DFT results

Task: estimate the DFT (PBEsol) result for Pb3Si13 [R3m] (under an applied pressure of 4 GPa).
Answer: density of states within about 0.4 eV of the Fermi level 0.178 states/eV per atom

Task: estimate the DFT (PBEsol) result for Cu3IrIn8 [Pm-3m] (under an applied pressure of 1.5 GPa) (remark: doubtful).
Answer: density of states within about 0.4 eV of the Fermi level 0.405 states/eV per atom

As measured, Ba2MnTeO6 (Fm-3m) has an ordered moment of 4.34 μB (for Mn, 2.1 K, neutron powder diffraction).
Task: estimate the HISS result for Ba2MnTeO6 [P4/mmm] (P4/mmm order with 67% unlike pairs).
Answer: density of states within about 0.4 eV of the Fermi level 0.044 states/eV per atom, spin polarisation near the Fermi level 6.40 % and largest spin moment on one atom 4.252 μB

Q: What does r2SCAN meta-GGA give for W6Si3C2N [P2] (+1% (001) biaxial strain)?
A: The density of states within about 0.4 eV of the Fermi level is 0.437 states/eV per atom.